{"compound": "In2GaAsSb2", "space_group": "Imm2", "method": "r2SCAN meta-GGA", "lattice constant a [Å]": 4.008, "unit-cell edge length b [Å]": 5.828, "unit-cell edge length c [Å]": 12.83, "density ρ [g/cm³]": 6.848, "mean nearest-neighbour distance [Å]": 2.828, "shortest interatomic distance [Å]": 2.668}
{"compound": "Al2GaInO6", "space_group": "R3", "system": "lead at the gallium position, 1 in 4", "method": "DFT (PBE)", "lattice constant a [Å]": 5.108, "unit-cell edge length c [Å]": 13.99, "⟨d⟩ from the doped site to its 6 NNs [Å]": 2.325, "change in average atomic volume [%]": 4.039}
{"compound": "B1 zinc(II) oxide", "system": "magnesium at the zinc position, 1 in 16", "method": "DFT (PBE)", "lattice constant a [Å]": 4.333, "⟨d⟩ from the doped site to its 6 NNs [Å]": 2.141, "change in average atomic volume [%]": -0.365}
{"compound": "Co2BaAs2", "space_group": "I4/mmm", "method": "DFT (PBEsol)", "lattice constant a [Å]": 3.878, "unit-cell edge length c [Å]": 12.61, "density ρ [g/cm³]": 7.092, "mean nearest-neighbour distance [Å]": 2.512, "shortest interatomic distance [Å]": 2.305, "expt.": "a = 3.958, c = 12.67 Å (ThCr2Si2-type tetragonal, x-ray diffraction)"}
{"compound": "SnZrBa2O6", "space_group": "P4/mmm", "method": "DFT (PBEsol)", "lattice constant a [Å]": 4.175, "unit-cell edge length c [Å]": 8.279, "density ρ [g/cm³]": 6.682, "mean nearest-neighbour distance [Å]": 2.243, "mean interatomic distance between zirconium and its 6 nearest neighbouring atoms [Å]": 2.087}
{"compound": "Ni2La2Mg", "space_group": "P4/mbm", "system": "zinc at the nickel position, 25% Zn", "method": "DFT (PBEsol)", "lattice constant a [Å]": 7.754, "unit-cell edge length c [Å]": 3.766, "avg. dopant–NN distance [Å]": 2.599, "change in average atomic volume [%]": 4.483}
{"compound": "hcp copper", "method": "DFT (PBEsol)", "lattice constant a [Å]": 2.514, "unit-cell edge length c [Å]": 4.150, "density ρ [g/cm³]": 9.292, "mean nearest-neighbour distance [Å]": 2.514, "shortest interatomic distance [Å]": 2.514, "expt.": "Cu (Fm-3m): density 8.93 g/cm³ (wire)"}
{"compound": "Rh2Y", "space_group": "Fd-3m", "system": "lanthanum at the yttrium position, 12.5% La", "method": "DFT (PBEsol)", "lattice constant a [Å]": 7.462, "⟨d⟩ from the doped site to its 16 NNs [Å]": 3.151, "change in average atomic volume [%]": 0.832}
{"compound": "Pb2ZrTiO6", "space_group": "I4mm", "method": "DFT (PBEsol)", "lattice constant a [Å]": 5.669, "unit-cell edge length c [Å]": 8.297, "density ρ [g/cm³]": 8.090, "mean nearest-neighbour distance [Å]": 2.051, "mean interatomic distance between lead and its 8 nearest neighbouring atoms [Å]": 2.704}
{"compound": "GaIn2Sb3", "space_group": "Cm", "method": "r2SCAN meta-GGA", "lattice constant a [Å]": 7.852, "unit-cell edge length b [Å]": 13.61, "unit-cell edge length c [Å]": 4.527}
{"compound": "MgZnO2", "space_group": "P3m1", "system": "Al substituting for Zn, 16.7% Al", "method": "r2SCAN meta-GGA", "lattice constant a [Å]": 3.266, "unit-cell edge length c [Å]": 5.123, "⟨d⟩ from the doped site to its 4 NNs [Å]": 1.796, "change in average atomic volume [%]": 0.072}
{"compound": "Cu3Ba2LuO6", "space_group": "P4/mmm", "method": "r2SCAN meta-GGA", "lattice constant a [Å]": 3.823, "unit-cell edge length c [Å]": 11.93, "expt.": "a = 3.84, c = 11.841 Å (diffraction)"}
{"compound": "MoO3", "space_group": "Pm-3m", "method": "DFT (PBEsol)", "lattice constant a [Å]": 3.788, "density ρ [g/cm³]": 4.396, "mean nearest-neighbour distance [Å]": 1.894, "mean interatomic distance between molybdenum and its 6 nearest neighbouring atoms [Å]": 1.894, "expt.": "MoO3 (molybdite, Pnma): density 4.71 g/cm³ (299 K, X-ray density)"}
{"compound": "MgAl2", "space_group": "P-3m1", "method": "DFT-LDA", "lattice constant a [Å]": 2.941, "unit-cell edge length c [Å]": 7.091, "density ρ [g/cm³]": 2.447, "mean nearest-neighbour distance [Å]": 2.853, "shortest interatomic distance [Å]": 2.810}
{"compound": "MnP-type chromium monophosphide", "method": "DFT (PBE)", "lattice constant a [Å]": 5.330, "unit-cell edge length b [Å]": 3.061, "unit-cell edge length c [Å]": 5.940, "density ρ [g/cm³]": 5.688, "mean nearest-neighbour distance [Å]": 2.304, "shortest interatomic distance [Å]": 2.304, "expt.": "a = 5.36, b = 3.11, c = 6.02 Å (on the paper's own axes), density 5.484 g/cm³ (X-ray)"}
{"compound": "InGa3Te4", "space_group": "P3m1", "system": "S substituting for Te (site 2 of 4), 1 in 16", "method": "PBE+D3(BJ)", "lattice constant a [Å]": 4.113, "unit-cell edge length c [Å]": 16.70, "⟨d⟩ from the doped site to its 3 NNs [Å]": 2.554, "change in average atomic volume [%]": -1.565}
{"compound": "LuSi2NbO8", "space_group": "I-4m2", "system": "Fe substituting for Si (site 1 of 2), 1 in 6", "method": "DFT (PBEsol)", "lattice constant a [Å]": 6.594, "unit-cell edge length c [Å]": 5.989, "⟨d⟩ from the doped site to its 4 NNs [Å]": 1.722, "change in average atomic volume [%]": 1.113}
{"compound": "BaSrTi2O6", "space_group": "Pm", "system": "V substituting for Ti (site 2 of 2), 12.5% V", "method": "DFT (PBEsol)", "lattice constant a [Å]": 3.939, "unit-cell edge length b [Å]": 3.930, "unit-cell edge length c [Å]": 7.889, "⟨d⟩ from the doped site to its 6 NNs [Å]": 1.935, "change in average atomic volume [%]": -0.869}
{"compound": "GaIn5N6", "space_group": "Pmm2", "system": "selenium at the nitrogen position (site 2 of 4), 1 in 12", "method": "DFT (PBE)", "lattice constant a [Å]": 3.572, "unit-cell edge length b [Å]": 10.85, "unit-cell edge length c [Å]": 5.033, "⟨d⟩ from the doped site to its 4 NNs [Å]": 2.592, "change in average atomic volume [%]": 6.183}
{"compound": "In4AuCo7", "space_group": "P2/m", "system": "aluminum at the indium position (next to 1 Au, 10 Co and 3 In), 1 in 8", "method": "r2SCAN meta-GGA", "lattice constant a [Å]": 5.327, "unit-cell edge length b [Å]": 4.285, "unit-cell edge length c [Å]": 7.494, "⟨d⟩ from the doped site to its 14 NNs [Å]": 2.741, "change in average atomic volume [%]": -0.841}
{"compound": "Al3Ga2InAs6", "space_group": "Pm", "method": "DFT (PBEsol)", "lattice constant a [Å]": 7.051, "unit-cell edge length b [Å]": 4.066, "unit-cell edge length c [Å]": 9.951}
{"compound": "MoNbS3Se", "space_group": "P3m1", "system": "bromine at the selenium position, 1 in 4", "method": "PBE+D3(BJ)", "lattice constant a [Å]": 3.250, "unit-cell edge length c [Å]": 12.21, "⟨d⟩ from the doped site to its 3 NNs [Å]": 2.646, "change in average atomic volume [%]": 0.419}
{"compound": "Ga3In3P2As4", "space_group": "P2", "system": "carbon at the phosphorus position, 1 in 4", "method": "DFT (PBE)", "lattice constant a [Å]": 5.752, "unit-cell edge length b [Å]": 5.866, "unit-cell edge length c [Å]": 9.213, "⟨d⟩ from the doped site to its 4 NNs [Å]": 2.154, "change in average atomic volume [%]": -4.018}
{"compound": "ordered Mg0.5Cd0.5S", "space_group": "P3m1", "method": "DFT-LDA", "lattice constant a [Å]": 4.029, "unit-cell edge length c [Å]": 6.506}
{"compound": "Sn5Ge2Si5", "space_group": "Pmm2", "system": "arsenic at the silicon position (site 4 of 5), 1 in 10", "method": "DFT (PBEsol)", "lattice constant a [Å]": 4.230, "unit-cell edge length b [Å]": 4.213, "unit-cell edge length c [Å]": 17.72, "⟨d⟩ from the doped site to its 4 NNs [Å]": 2.590, "change in average atomic volume [%]": 0.997}
{"compound": "PdPtSi2", "space_group": "P2_1/m", "system": "germanium at the silicon position (site 1 of 2), under -3% of biaxial strain in the (010) plane (on the ordered crystal's own axes), 6.25% Ge", "method": "DFT (PBEsol)", "lattice constant a [Å]": 5.376, "unit-cell edge length b [Å]": 3.701, "unit-cell edge length c [Å]": 5.799, "⟨d⟩ from the doped site to its 8 NNs [Å]": 2.626, "change in average atomic volume [%]": 0.500}
{"compound": "ordered InAs0.5Sb0.5", "space_group": "P4mm", "system": "germanium at the arsenic position (site 1 of 4), 1 in 8", "method": "DFT (PBE)", "lattice constant a [Å]": 5.726, "unit-cell edge length c [Å]": 13.19, "avg. dopant–NN distance [Å]": 2.531, "change in average atomic volume [%]": -0.251}
{"compound": "Au3Ag2Cu7", "space_group": "P-4m2", "system": "Mn substituting for Cu (site 2 of 4), 14.3% Mn", "method": "DFT (PBEsol)", "lattice constant a [Å]": 3.804, "unit-cell edge length c [Å]": 11.58, "⟨d⟩ from the doped site to its 12 NNs [Å]": 2.747, "change in average atomic volume [%]": 1.827}
{"compound": "rhombohedral graphite (carbon)", "space_group": "R-3m", "system": "substitutional nitrogen impurity, 1 in 32", "method": "rev-vdW-DF2", "lattice constant a [Å]": 2.461, "unit-cell edge length c [Å]": 9.924, "⟨d⟩ from the doped site to its 3 NNs [Å]": 1.409, "change in average atomic volume [%]": -0.926}
{"compound": "In2GaAlN4", "space_group": "I-4", "method": "DFT (PBE)", "lattice constant a [Å]": 4.778, "unit-cell edge length c [Å]": 9.365}
{"compound": "ordered In0.125Ga0.875As", "space_group": "P1", "system": "carbon at the arsenic position (site 5 of 8), 1 in 16", "method": "DFT (PBEsol)", "lattice constant a [Å]": 3.934, "unit-cell edge length b [Å]": 7.704, "unit-cell edge length c [Å]": 12.42, "⟨d⟩ from the doped site to its 4 NNs [Å]": 2.067, "change in average atomic volume [%]": -3.877}
{"compound": "MoTiS2Se2", "space_group": "P3m1", "system": "fluorine at the sulfur position (next to 3 Mo), 1 in 8", "method": "rVV10", "lattice constant a [Å]": 3.350, "unit-cell edge length c [Å]": 12.45, "⟨d⟩ from the doped site to its 3 NNs [Å]": 2.298, "change in average atomic volume [%]": -1.768}